Computed values

RhCu8 in I4/mmm
functional: r2SCAN
volume: 11.8 Å³/atom

orthorhombic Cu2 Mg1 S2 Si1 Te2 in Pmn2₁
functional: r2SCAN
conduction-band effective mass: 0.25 mₑ

Sr2AlO3H in I4mm, neutral H vacancy, 35-atom cell
functional: r²SCAN+D3(BJ)-ATM
net spin magnetisation per cell: 1 μB
largest on-site spin moment: 0.040 μB

rhombohedral In1 Na4 Rh3 Se8 in R3̄m
functional: HSE06
volume: 21.2 Å³/atom

rhombohedral Ca1 Sc1 Se2 in R3̄m
functional: PBEsol
volume: 22.0 Å³/atom

double perovskite Ca₂FeOsO₆(0 1 0) surface in P2₁/c, film 11.0 angstroms in thickness
functional: r²SCAN+rVV10
remark: doubtful: it includes the strain energy of another functional's geometry
surface energy γ: 1.65 J m-2

Ti2IrPdCu2Al2 in P-4m2
functional: r2SCAN
DOS within ~0.4 eV of E_F: 0.514 states/eV per atom

InGaAl2P4 in P2221, neutral P vacancy (next to 2 Al, 1 Ga and 1 In), 32-atom cell
functional: r2SCAN
mean radial shift ⟨Δr⟩ of the defect's first neighbours (negative if inward): -0.102 angstrom
maximum host-atom displacement Δr_max: 0.864 angstrom

MgPdAu6 in I4/mmm, (100) surface, 6.0 Å film
functional: PBEsol
DOS within ~0.2 eV of E_F: 0.357 states/eV per atom

hexagonal Ir1 Np1 Sn1(101̄0) surface in P6̄2m, film 12.6 angstroms in thickness
functional: optPBE-vdW
net magnetization: 1.14 Bohr magnetons per atom

trigonal Co1 Cu6 Ni1(112̄0) surface in P3m1, film 3.7 angstroms in thickness
functional: r2SCAN
DOS within ~0.2 eV of E_F: 0.477 states/eV per atom
degree of spin polarisation around E_F: -39.14 %
largest on-site spin moment: 2.083 μB

monoclinic Cd1 O3 Sn1(0 1 0) surface in P2₁/m, film 8.1 angstroms in thickness
functional: SG4
conduction band minimum below the vacuum level: 4.77 eV

ScI3, sheet
functional: r²SCAN+D3(BJ)-ATM
conduction band minimum below the vacuum level: 4.05 eV

tetragonal Al2 Sc2 Zn1(1 0 0) surface in P4/mbm, film 13.1 angstroms in thickness
functional: r2SCAN
mean nearest-neighbour distance: 2.696 angstrom
film thickness (nucleus to nucleus): 12.17 angstrom
shortest interatomic contact: 2.534 angstrom

Ti₂ZnN MAX phase
functional: HISS
DOS within ~0.4 eV of E_F: 0.341 states/eV per atom

cubic I6 Rb2 Re1 in Fm3̄m
functional: SevenNet-l3i5+D3(BJ) (machine-learned potential)
remark: not the ground state
lowest optical phonon frequency at Γ (imaginary shown as negative): 13.32 cm⁻¹

tetragonal Al3 Au4(1 1 0) surface in I4/mmm, film 7.3 angstroms in thickness
functional: HSE06
computed band gap E_g: 0.00 eV

hexagonal Cu1 Ga1 La1 in P6̄2m
functional: PET-OMAD-S (machine-learned potential)
Hill-averaged shear modulus G_H: 40.57 GPa
modulus of elasticity (Hill average): 103.2 GPa
elastic stiffness c11: 123.3 GPa
elastic stiffness c12: 31.46 GPa
elastic stiffness c13: 58.44 GPa
elastic stiffness c33: 144.4 GPa

tetragonal Hf2 Mo1 Ru1 in P4/mmm
functional: HSE06
remark: doubtful: it includes the strain energy of another functional's geometry
E_form: -0.42 eV per atom

orthorhombic Cu1 S1 Sb1(0 1 0) surface in Pnma, film 5.9 angstroms in thickness
functional: HISS
computed band gap E_g: 1.42 eV

Ni5CuAl4 in P4/mmm, (110) surface, 4.1 Å film
functional: HSEsol
DOS within ~0.2 eV of E_F: 0.421 states/eV per atom

cubic O6 Ra2 Sn1 Zr1 in Fm3̄m, neutral vacancy on the zirconium sublattice, 40-site supercell
functional: mBEEF
net spin magnetisation per cell: 4 μB
largest on-site spin moment: 0.316 μB

cubic F6 Mo1 Na1(0 0 1) surface in Fm3̄m, film 8.3 angstroms in thickness
functional: HSE06
computed band gap E_g: 2.24 eV

orthorhombic ordered In₀.₂Al₀.₈P₀.₄As₀.₆ in Imm2, tin substituting for aluminum (site 1 of 4), site fraction 1/12
functional: HSE06
remark: doubtful: it includes the strain energy of another functional's geometry
substitutional energy: 2.33 eV

trigonal As1 Au1 Sn1(112̄0) surface in P3m1, film 7.8 angstroms in thickness
functional: r2SCAN
mean nearest-neighbour distance: 2.649 angstrom
film thickness (nucleus to nucleus): 5.869 angstrom
shortest interatomic contact: 2.585 angstrom

monoclinic Al5 In1 N5 P1 in Cm, neutral vacancy on the nitrogen sublattice (site 3 of 5), 36 atoms per supercell, pure elements as reference
functional: PET-MAD-S 1.6+D3(BJ) (machine-learned potential)
energy of formation: 4.34 eV

La8RuIrPt2 in P2/m, neutral Pt vacancy, 24-atom cell
functional: HSE03
DOS within ~0.4 eV of E_F: 0.973 states/eV per atom

NbO2 in P21/c
functional: r2SCAN
E_form: -2.85 eV per atom
expt.: NbO2 (tetragonal, I41/a): formation enthalpy -807 kJ/mol (298 K)

orthorhombic AgAlO₂, gallium substituting for aluminum, site fraction 1/8
functional: HSE06
computed widest band gap in the vicinity of the Fermi level: 2.312 eV
computed HOMO-LUMO gap: 2.312 eV
expt.: undoped AgAlO2 (Pna21): band gap 2.83 eV

tetragonal Ga1 Mg2 Pt1 Sr1 in I4mm
functional: PBEsol
incompressibility: 54 GPa

triclinic Se1 Te7 V9 in P1
functional: MACE-MPA-0 (machine-learned potential)
Hill-averaged shear modulus G_H: 29.64 GPa
modulus of elasticity (Hill average): 73.58 GPa
highest Gamma-point phonon wavenumber of the calculated cell: 216.1 cm⁻¹
VRH Poisson's ratio: 0.241
longitudinal wave velocity of the polycrystalline aggregate: 3.588 km/s
polycrystalline transverse sound velocity: 2.095 km/s

α-AgGaO₂, germanium substituting for oxygen, site fraction 1/14
functional: LDA
remark: doubtful: it includes the strain energy of another functional's geometry
substitutional energy: 7.03 eV